Within DFT-PBEsol, Ba2Bi2O5 in Ima2 is found to have a V/N of 19.1 A^3/atom.
Within vdW-DF, Ca1 O3 Pd1 in C2/m, monoclinic is found to have a formation energy from the elements of -1.66 eV/atom.
Au2 Ir1 Zn3 in P4/mmm, tetragonal was studied in r2SCAN+D3(BJ)-ATM, where its N(E) within ~0.2 eV of EF equals 0.222 states/eV per atom.
Within rigid-ion Morse (force field), Al2 O4 Sr1 in Pnma, orthorhombic is found to have a V/N of 10.3 A^3/atom. As measured, Al2 O4 Sr1 (P21) has a volume of 13.71 Å³/atom (diffraction).
Within PBEsol+D3(BJ), Al1 As1 Ga2 P2 in P3m1, trigonal (+3.6% isotropic strain within the (0001) plane) is found to have a strain energy Es of 29.37 meV per atom and a half-trace of the in-plane stress tensor (compression negative) of 5.939 GPa.
In2 Rh3 Ti1 in P4/mmm, tetragonal was studied in DFT-PBEsol, where its V/N equals 15.7 A^3/atom.
Within DFT-PBEsol, Ca1 Sn1 Te2 in P4/mmm, tetragonal is found to have an elastic stiffness constant C33 of 115.5 GPa, an elastic stiffness constant C44 of 12.67 GPa, a Poisson's ratio (Voigt–Reuss–Hill average) of 0.265, a polycrystalline longitudinal sound velocity of 3.752 km s⁻¹, a transverse acoustic velocity vT in polycrystalline form of 2.120 km s⁻¹ and a ΘD (elastic) of 222.7 K.
Hf3 Lu1 Pd4 in Cm, monoclinic was studied in MACE-MPA-0 (machine-learned potential), where its formation energy from the elements equals -0.73 eV/atom.
Within DFT-HSE06, ordered AgInS0.5Se1.5 in C2, monoclinic is found to have a computed energy band gap of 1.09 eV.
MgHfPtZn in F-43m (+1.5% biaxial strain in the (001) plane, other dimensions held) was studied in MACE-MPA-0 (machine-learned potential), where its lowest optical phonon frequency at Γ (imaginary shown as negative) equals 78.67 cm-1.
Sn1 V2 in I4/mmm, tetragonal was studied in r2SCAN-L, where its computed energy band gap equals 0.00 eV.
Within RPA@r2SCAN, Se2 Te1 in C2, monoclinic is found to have a formation energy from the elements of -0.01 eV/atom.
Co1 Pt8 in I4/mmm, tetragonal (at 5 GPa) was studied in DFT-PBEsol, where its spin polarization near EF equals -33.38 % and its maximum site-projected spin moment equals 2.092 μ_B.
Ir1 Ni2 Pd1 Si2 in P4mm, tetragonal was studied in SevenNet-l3i5 (machine-learned potential), where its lowest optical phonon frequency at Γ (imaginary shown as negative) equals 83.50 cm-1.
Within DFT-r2SCAN, Au1 In3 Sb2 Te2 in P-4m2, tetragonal (in the unit cell of AgIn3Sb2Te2) is found to have a lowest optical phonon frequency at Γ (imaginary shown as negative) of 18.35 cm-1.
Mn3 Sn1 in P4mm, tetragonal was studied in DFT (LDA), where its V/N equals 13.1 A^3/atom. In experiments on Mn3 Sn1 (P63/mmc), the volume is 15.77 Å³/atom (diffraction).